Simulation summary

Ag3Au (#59) / HSE / N(E) within ~0.4 eV of EF: 0.238 states/eV per atom
tetragonal scheelite BiVO4 / PBEsol+U / volume: 13 Å³ per atom; vs measured: BiVO4 (Pbcn): volume 13.44 Å³/atom (diffraction)
Cr3Si-type V3Ge, point defect Mo_V, 16.7% Mo / r²SCAN / N(E) within ~0.4 eV of EF: 1.024 states/eV per atom
Rb2PbSn2Se4 (#12) / HSE / volume: 33 Å³ per atom